Computed values

AK13 gives Ga-site Fe (FeGa) in chalcopyrite copper gallium disulfide (1-in-8 replacement) a M_tot per cell of 5.003 μB and a largest on-site spin moment of 3.606 μB.

MS0 gives Ru substituting for Ga in Ti2GaN (space group P63/mmc) (1 in 8) a DOS near EF (about ±0.4 eV) of 0.401 states/eV per atom.

r²SCAN+rVV10 predicts that the (100) surface of Pd3InSn (space group C2/m) (19.4 Å film) has a surface energy per unit area of 1.22 J/m².

rSCAN gives zircon-type scandium orthoarsenate an effective mass of electrons of 0.56 m_e.

HISS predicts that HfTi3Mn2 (110) (space group P4/mmm, tetragonal) (8.5-Å-thick slab) has a theoretical E_gap of 0.00 eV.

r²SCAN predicts that a neutral vacancy on the Te sublattice (VTe) (site 2 of 2) in Zr2Te (space group C2/m, monoclinic) (periodic cell with 36 atoms) has a mean outward NN displacement Δr around the defect of -0.018 Å and a largest displacement of a host atom of 0.137 Å.

As measured, bulk Mo2N (phase not stated) has a band gap of 0 eV (a metal, no gap). GGA-PBEsol gives dimolybdenum nitride (100) (space group Pmmn, orthorhombic) (5.7-Å-thick slab) a theoretical E_gap of 0.00 eV.

r²SCAN+D3(BJ) gives BaSrRhO3 (100) (space group C2/m, monoclinic) (13.0-Å-thick slab) a work function φ of 2.18 eV.

HSE12s gives the (101) surface of Nb2Si (space group I4/mcm) (3.9 Å film) a theoretical E_gap of 0.00 eV.

HSE predicts that Bi4Se3O4 (space group Amm2, orthorhombic) has a theoretical E_gap of 1.29 eV.

HSE gives Ga2AlB2P5 (010) (space group Cm, monoclinic) (3.5-Å-thick slab) an electron affinity (EA) of 3.71 eV.

In the lab, undoped La4Ti3O12 (R-3) shows a band gap of 3.9 eV (powder, diffuse reflectance). RS-DDH gives Ag substituting for Ti (site 2 of 2) in La4Ti3O12 (space group R-3) (1 in 6) a theoretical largest eigenvalue gap in the neighborhood of the Fermi level of 2.136 eV, a theoretical energy of the lowest unoccupied state relative to the highest occupied state of 2.136 eV, a M_tot per cell of 1 μB and a largest on-site spin moment of 0.631 μB.

sX-LDA gives MgCuP (space group P4/nmm, tetragonal) (remark: doubtful: the gap is so narrow that the bands may be crossed or inverted) a theoretical E_gap of 0.12 eV.

r²SCAN gives cadmium(II) telluride (101) (space group P4_2/mnm, tetragonal) (11.9-Å-thick slab) a surface energy per unit area of 0.26 J/m².

r²SCAN predicts that Ta2AlC (11-20) (space group R3m, rhombohedral) (6.1-Å-thick slab) has a DOS near EF (about ±0.2 eV) of 0.499 states/eV per atom.

r²SCAN+D3(BJ) gives strontium metavanadate (010) (space group C2/m, monoclinic) (3.6-Å-thick slab) a theoretical E_gap of 2.83 eV.